First-principles data

At the sX-LDA level, copper(III) fluoride (CuF3) (P6_322) (-1% equibiaxial strain in (10-10)) shows a theoretical energy band gap of 0.33 eV.

At the r2SCAN level, YNiCuZn (R3m) shows a theoretical energy band gap of 0.00 eV.

At the TASK level, CsRbAgSb (Ama2) (+3% biaxial strain in the (001) plane) shows a theoretical energy band gap of 2.22 eV.

According to r2SCAN, HgPbSSe (P6_3mc) has a theoretical energy band gap of 0.69 eV.

According to PBE0+SOC, Ba2AgAuO4 (C2/m) (under +1.12% shear between [100] and [001]) has a theoretical energy band gap of 2.80 eV.

According to rVV10, PN2F5 (P1) (at p = 1.5 GPa) has a theoretical energy band gap of 7.24 eV.

According to vdW-DF3-opt2, ordered AuGaS1.5Se0.5 (R3m) has a theoretical energy band gap of 0.00 eV.

According to HSE06, barium tungstate (BaWO4) (I4_1/amd) has a theoretical energy band gap of 6.04 eV.

At the r2SCAN+D3(BJ) level, Sr2GaBiO6 (C2/m) shows a theoretical energy band gap of 1.05 eV.

At the HSE06 level, ordered In0.5Ga0.5Sb (P3m1) shows a theoretical energy band gap of 0.15 eV. In the lab, In0.5Ga0.5Sb (alloy, F-43m) shows a band gap of 0.43 eV.

According to rVV10, TaWMo2S8 (P3m1) (+1.5% equibiaxial strain in (0001)) has a theoretical energy band gap of 0.00 eV.

According to HSE06, Ag3Sb (Pmmn) (+1.5% equibiaxial strain in (010)) has a theoretical energy band gap of 0.00 eV. As measured, unstrained Ag3Sb (phase not stated) has a band gap of 0 eV (metallic, no gap).

According to HSE06, MgO2 (Pa-3) (-4.5% biaxial strain in the (001) plane, other dimensions held) has a theoretical energy band gap of 6.84 eV. In experiments on MgO2 (Pa-3), the optical gap is 4.41 eV (nanostructure, UV-Vis absorption).

According to HSE06, V3CoIr2 (C2/m) has a theoretical energy band gap of 0.00 eV.

At the HSE06 level, ordered Zn0.5Cd0.25Hg0.25S0.75Se0.25 (Amm2) (+1.5% equibiaxial strain in (100)) shows a theoretical energy band gap of 1.41 eV.

At the HSE06 level, ordered Cd0.4Hg0.4Zn0.2Se (Cm) (+1.5% equibiaxial strain in (001)) shows a theoretical energy band gap of 0.82 eV.